Calculated properties

crystal & space group & method & calculated band gap [eV] & measured \\
\hline
ScTa2CN2 & R-3m & r²SCAN & 0.00 & - \\
orthorhombic ZnGeN2 & - & G0W0 with spin-orbit coupling & 3.45 & band gap 3.2 eV (powder, diffuse reflectance at room temperature) \\